Simulation summary

r2SCAN+rVV10 predicts that a V$_{Te}^{0}$ center in Ag$_2$CdGeTe$_3$Se [Cm, monoclinic] has a ΔM$_{tot}$ per vacancy of 0.00 μ_B.

r2SCAN gives the (012) surface of AgAlTeS [I2$_1$2$_1$2$_1$, orthorhombic] an E$_{surf}$ of 0.41 J/m^2.

r2SCAN predicts that L12 LaSn$_3$ has a volume per atom of 27.7 Å^3/atom. As measured, LaSn3 (Pm-3m) has a volume of 27.17 Å³/atom (diffraction).

r2SCAN predicts that PuNi3-type YNi$_3$ has a largest atom-resolved magnetic moment of 0.38 μ_B, a net magnetization of 0.14 T, an abs((N_↑ − N_↓)/(N_↑ + N_↓)) at E$_F$ of 36 % and a FM stabilisation energy against the most favourable competing order of 4 meV per magnetic atom. When YNi3 (R-3m) is measured, the ordered moment is 0.073 μB (for Ni, neutron diffraction) and the saturation moment per atom is 0.03 μB (magnetic measurement).

r2SCAN, against HSE06's band edges gives a H$_{i}$ center in orthorhombic FeS$_2$ a donor energy level below the bottom of the conduction band of 0.84 eV, a distance of the deepest charge transition level from the closer band edge of 0.84 eV, an E$_A$ − E$_V$ of 1.39 eV and a formation energy of interstitial H⁺ with the Fermi level at the valence band maximum of 1.23 eV.

HSE06 gives Te$_2$SeO$_7$ [Pmn2$_1$, orthorhombic] a calculated min. direct gap of 4.62 eV.

the study of doping limits (r2SCAN, against HSE06's band edges) gives MgGa$_2$SiN$_4$ [I-42m, tetragonal] an n-type Fermi-level limit below E$_C$ of 0.40 eV and a Fermi-level limit for hole doping, measured upward from the top of the valence band of 1.71 eV.

r2SCAN predicts that ilmenite-type CuVO$_3$ [R-3, rhombohedral] (remark: no self-trapped carrier was found) has an energy gain upon hole self-trapping of 0.00 eV.

r2SCAN gives CaPd4P2 [P42/mnm] a bulk modulus B of 144 GPa.

r2SCAN+rVV10 gives the (110) surface of Hf$_3$ZrN [Cm, monoclinic] an E$_{surf}$ of 2.39 J/m^2.

r2SCAN predicts that a C$_{i}$ center in NiGe$_{64}$ [R-3m, rhombohedral] has a volume change on inserting one C atom of 15.3 Å3 and a net spin moment change of the simulation cell after inserting one carbon atom of 0.00 μ_B.

r2SCAN gives Ti in dilute solid solution in YZr$_2$N$_3$ [I4/mmm, tetragonal] a dissolution energy of titanium of -2.04 eV, an E$_{sol}$(Ti) at the solubility limit of 0.37 eV and a Ti solute misfit volume ΔV of -9.7 Å3.

HSE06 gives Li$_3$Ca$_2$SbO$_6$ [Fddd, orthorhombic] a calculated energy gap of 5.11 eV.

the study of a defect (r2SCAN, against HSE06's band edges) predicts that an O$_{i}$ center in anatase (TiO$_2$) has a defect formation energy for a midgap Fermi level, minimized over the allowed atomic chemical potentials of 2.52 eV and a formation energy of the interstitial with the Fermi level at midgap, referenced to the pure element of 1.42 eV.

the study of doping limits (r2SCAN, against HSE06's band edges) gives Na$_2$PdS$_2$ [Cmc2$_1$, orthorhombic] an n-type Fermi-level limit below E$_C$ of -0.12 eV and a Fermi-level limit for hole doping, measured upward from the top of the valence band of -0.60 eV.

r2SCAN gives La$_2$GeS$_5$ [P2$_1$/c, monoclinic] a ρ of 4.41 g/cc, an energy above the lowest-energy combination of other phases of -10 meV atom⁻¹ and a cohesive energy per atom of 5.08 eV per atom. In experiments on it, the density is 4.55 g/cm³ (monoclinic, La2GeS5 type, X-ray density).

r2SCAN gives RbNb$_4$O$_6$ [P4/mmm, tetragonal] a formation energy of -2.46 eV per atom.

r2SCAN predicts that Cu$_2$BeGeSe$_4$ [I-4, tetragonal] has a ρ of 5.38 g/cc, an energy above the lowest-energy combination of other phases of 8 meV atom⁻¹ and a cohesive energy per atom of 3.65 eV per atom.

r2SCAN gives the (210) surface of BaSnP [P4/nmm, tetragonal] an E$_{surf}$ of 0.43 J/m^2.

r2SCAN+U+rVV10 gives BiNiO4 [I41md] a rigidity modulus of 49 GPa and an E-modulus of 132 GPa.

r2SCAN predicts that Bi$_{15}$Sc$_{16}$TcO$_{48}$ [R3, rhombohedral] (remark: the magnetic order is undecided) has a largest atom-resolved magnetic moment of 1.25 μ_B, a net magnetization of 0.02 T and a FM stabilisation energy against the most favourable competing order of 0.0 meV per magnetic atom.

r2SCAN predicts that GdGaAl [P-6m2, hexagonal] has a volume per atom of 21.8 Å^3/atom.

r2SCAN gives the (40-1) surface of Zn$_2$Sn$_2$AsP$_3$ [C2, monoclinic] an E$_{surf}$ of 0.85 J/m^2.

r2SCAN gives the (112) surface of ErZn12 [I4/mmm] an E$_{surf}$ of 1.15 J/m^2.

r2SCAN predicts that Ho$_2$Rh$_3$Ga$_5$ [Ibam, orthorhombic] has a ρ of 9.40 g/cc, an energy above the lowest-energy combination of other phases of -23 meV atom⁻¹ and a N(E$_F$) of 0.37 per eV per atom.

vdW-DF-cx gives CdI2-type SnSe$_2$ a volume per atom of 25.7 Å^3/atom. Experimentally, it has a volume of 25.73 Å³/atom (diffraction).

r2SCAN predicts that Heusler ScNi2Sn [Fm-3m] has a rigidity modulus of 59 GPa and an E-modulus of 155 GPa.

r2SCAN+rVV10 predicts that In$_2$SbAs [P-4m2, tetragonal] has a calculated energy gap of 0.00 eV. In the lab, InAs0.50Sb0.50 (alloy, zinc blende, F-43m) shows a band gap of 0.11 eV (film, 5 K, magneto-infrared transmission).

r2SCAN predicts that Nb7Si8PO32 [Fmm2] has a formation energy of -2.70 eV per atom.

HSE06 predicts that Cd$_3$GaO$_4$ [Pmn2$_1$, orthorhombic] has a formation energy of -1.23 eV per atom.

r2SCAN+rVV10 predicts that Hg$_8$Cd$_7$NbTe$_8$Se$_8$ [P1, triclinic] has a volume per atom of 31.7 Å^3/atom.

r2SCAN+rVV10 gives AsTeSe [C2/m, monoclinic] a bulk modulus B of 26 GPa.